DFT results

Crystal  Symmetry  Case  Theory  Remark  Result  experimental value
B₂NP  P3m1  -  r2SCAN  -  hole mass (harmonic mean over directions) 0.308 m_e  -
Ba2Mn6O13  C2/m  -  r2SCAN  -  magnetic moment 1.0 μB/atom  -
manganese metal (Mn)  Im3̄m  -  optB86b-vdW  not the ground state  density of states within about 0.2 eV of the Fermi level 2.043 states/eV per atom; mean Fermi velocity 2.846 10⁵ m/s; spin polarisation near the Fermi level 37.40 %; largest spin moment on one atom 0.644 μB  Mn (I-43m): ordered moment 1.7 μB (for Mn)
NiSi₄Ti₂Zr  Pm  +3% shear strain between [100] and [010]  PBE  -  mean distance to the nearest neighbour 2.456 Å; shortest distance from Si to its first shell of neighbours 2.333 Å; longest distance from Si to its first shell of neighbours 2.920 Å  -
InLiO  P4/mmm  -1.5% biaxial strain in the (001) plane  PBEsol  without LO-TO splitting  highest zone-center phonon 373 cm-1  -
SnC  P63mc  -1.6% uniaxial strain along [1-100]  PBEsol  -  lattice constant a 3.513 Å; lattice constant c 11.64 Å; density 6.908 g/cm³; mean distance to the nearest neighbour 2.161 Å; shortest distance from C to its first shell of neighbours 2.160 Å; longest distance from C to its first shell of neighbours 2.179 Å  -
Hf2NbTa2C5  Imm2  -  PBEsol  doubtful: it includes the strain energy of another functional's geometry  formation energy -0.8 eV/atom  -
Ta2O5  Pmmn  -2.25% uniaxial strain along [010]  PET-OMAD-S (machine-learned potential)  doubtful  energy relative to the unstrained cell 5.336 meV/atom; uniaxial stress, positive in tension -5.324 GPa  -
NiP₄Si₃  I4̄2m  -  SevenNet-l3i5+D3(BJ) (machine-learned potential)  -  volume 17 Å³/atom  volume 17.22 Å³/atom (diffraction)
AsGa₂In₂P₃  Pmm2  -  PBEsol  -  volume 23 Å³/atom  -
Fe₂Mn  Fmmm  +4.5% shear strain between [001] and [100]  LAK  -  density of states within about 0.2 eV of the Fermi level 0.744 states/eV per atom; mean Fermi velocity 3.884 10⁵ m/s; spin polarisation near the Fermi level -54.85 %; largest spin moment on one atom 3.223 μB  -
Cu₂NNi₂  P4/mmm  +0.8% uniaxial strain along [110]  PBE  -  magnetic moment 0.1 μB/atom  -
LaNb₂O₈Y  C2  -  r2SCAN+rVV10  -  formation energy -3.5 eV/atom  -
ε-Ag₃Sn  -  -  PBEsol  -  density of states within about 0.2 eV of the Fermi level 0.290 states/eV per atom  -
Bi5SbSe4Te5  Cm  +2.4% biaxial strain in the (001) plane  PBE+D3(BJ)  -  longest distance from Sb to its first shell of neighbours 3.190 Å; strain normal to the (001) plane -2.749 %  -
CrMoCN  P-6m2  at 4 GPa  LDA  -  calculated band gap 0.0 eV  -